According to r2SCAN+rVV10, CaZrN2 (R-3m) (at 1.5 GPa) has a volume of 13.1 A^3/atom.
At the SOGGA level, Au2 Ba1 Mg1 Zn2 (C2/m) shows a volume of 21.6 A^3/atom.
At the PBEsol level, K3Cu3P2 (R-3m) (at 4 GPa) shows a volume of 20.3 A^3/atom. In experiments on K3Cu3P2 (R-3m) at ambient pressure, the volume is 23.53 Å³/atom (diffraction).
According to r2SCAN+SOC, In1 S1 Se1 Zr1 (R3m) has a volume of 24.7 A^3/atom.